Simulation summary

Cd3SeTe2 in I-4m2, #119 by Stillinger-Weber (force field) => average volume per atom 32 Å³ per atom
B2NAs in P-4m2, #115, +1.6% uniaxial strain parallel to [001] by DFT (r2SCAN) => average volume per atom 10 Å³ per atom
LaInTe2 in Amm2, #38 by DFT (r2SCAN) => average volume per atom 32 Å³ per atom
LiCuAl2Se4 in I-42m by DFT (PBEsol) => average volume per atom 22 Å³ per atom
La2AlGe in Amm2, #38 by DFT (PBEsol) => average volume per atom 27 Å³ per atom
Hg3ZnTe4 in Pm, #6, -1.2% uniaxial strain parallel to [100] by DFT (PBEsol) => average volume per atom 33 Å³ per atom
Ir5Ru3 in P4/mmm, #123 by BEEF-vdW => average volume per atom 14 Å³ per atom
MgIn8 in I4/mmm by DFT (PBEsol) => average volume per atom 25 Å³ per atom
NbAs in R3m, #160 by MACE-MPA-0 (machine-learned potential) => average volume per atom 18 Å³ per atom [experiment: NbAs (I41md): volume = 17.39 Å³/atom (diffraction)]
LaTiPt2Al in I-4m2, #119 by DFT (r2SCAN) => average volume per atom 20 Å³ per atom
WNi3Zn2 in P4/mmm, #123 by DFT (PBEsol) => average volume per atom 12 Å³ per atom
KSrCO3F in P-6m2, #187, -3% (0001) biaxial strain by SevenNet-0 (machine-learned potential) => average volume per atom 16 Å³ per atom [experiment: unstrained KSrCO3F (P-6m2): volume = 16.07 Å³/atom (293 K, diffraction)]
Si2C in I-4m2 by SG4 => average volume per atom 13 Å³ per atom
LaNiPdAs2 in I-4m2, #119, +1.5% (110) biaxial strain by hybrid DFT (HSE06) => average volume per atom 18 Å³ per atom
ZnPd2Cu in Fm-3m, #225 by HISS+SOC => average volume per atom 14 Å³ per atom
YHfPdCu in F-43m by HISS => average volume per atom 20 Å³ per atom
ScRhGe in P-62m by DFT (r2SCAN) => average volume per atom 16 Å³ per atom
ScAlN2 in R3m, #160, +2% (0001) biaxial strain by PET-OMAD-S (machine-learned potential) => average volume per atom 13 Å³ per atom
CaLa2Zn in P4/mmm, #123 by OFR2 => average volume per atom 32 Å³ per atom
Hf2GaAs3 in P-4m2, #115 by SCAN => average volume per atom 18 Å³ per atom
NbMoN in P4/nmm, #129, -1% (001) biaxial strain by r2SCAN+rVV10 => average volume per atom 12 Å³ per atom
Sr3CaBr8 in I4/mmm, #139, +1.5% uniaxial strain parallel to [001] by DFT (PBEsol) => average volume per atom 32 Å³ per atom
TeSeO4 in Pmc21, #26 by r2SCAN+rVV10 => average volume per atom 14 Å³ per atom [experiment: TeSeO4 (P1): volume = 15.14 Å³/atom (diffraction)]
Ba2N2I in C2/c, #15 by PET-OMat-S (machine-learned potential) => average volume per atom 28 Å³ per atom